formula, space group, system, functional, remark, result, measured
trigonal Co3Ti2Si, "P-3m1, no. 164", -, WC, -, DOS within ~0.2 eV of EF 0.887 states/eV per atom; spin polarization around the Fermi energy -0.27 %; highest spin magnetic moment among all atomic sites 0.857 μB, -
orthorhombic Zn2MnPN4, "Amm2, no. 38", -, MACE-MPA-0 (machine-learned potential), -, bulk modulus K 168 GPa, -
tetragonal Mn2Fe5Co, "P4mm, no. 99", -, MEAM (force field), -, mean atomic volume 11.7 Å^3/atom, -
C3H6N10O3, P1, at 8 GPa, HSE06+D3(BJ), -, mean atomic volume 7.6 Å^3/atom, "C3H6N10O3 (P1) at ambient pressure: volume 9.53 Å³/atom (296 K, diffraction)"
SbAl4N2As3, I-4m2, -, HSE06, -, E_form -0.37 eV atom⁻¹, -
U2Co3Si, P63/mmc, +1.2% biaxial strain in the (0001) plane, r2SCAN, doubtful, mean atomic volume 14.3 Å^3/atom, -
NiAs-type PtBi, P63/mmc, -, r²SCAN+SOC, -, mean atomic volume 23.0 Å^3/atom, volume 22.13 Å³/atom (diffraction)
theta-TaN, P-6m2, +6.75% shear strain between [1-100] and [11-20], r2SCAN, -, DOS within ~0.2 eV of EF 0.023 states/eV per atom; energy relative to the unstrained structure 37.22 meV atom⁻¹; tangential stress 16.68 GPa, -
monoclinic NbWMoSe6, "Cm, no. 8", under 2 GPa pressure, HSE06+D3(BJ), -, computed E_gap 0.00 eV, -
rhombohedral Lu3ScO6, "R-3, no. 148", -, r2SCAN, -, mean atomic volume 13.5 Å^3/atom, -
trigonal SrTiV2O8, "P-3m1, no. 164", -, PBEsol, -, E_form -2.80 eV atom⁻¹, -
BeCu2SnSe4, C2, -, HSE06, -, computed E_gap 1.22 eV, -
tetragonal SrMgZnSi2, "I-4, no. 82", -, r2SCAN, -, crystallographic density Dx 3.752 g/cm³; mean nearest-neighbour (NN) spacing 2.673 Å; a 6.244 Å; unit cell dimension c 21.20 Å, -
monoclinic Ru2CuAl6, "C2/c, no. 15", -, r2SCAN, -, DOS within ~0.4 eV of EF 0.449 states/eV per atom, -
tetragonal Zr5Ni4Al, "P4/m, no. 83", uniaxial strain ∥ [110]: -1.6%, LDA, -, computed E_gap 0.00 eV, -
rhombohedral Ta2Co3NiSi6, "R3m, no. 160", under 9 GPa pressure, MS0, -, DOS within ~0.4 eV of EF 0.331 states/eV per atom, -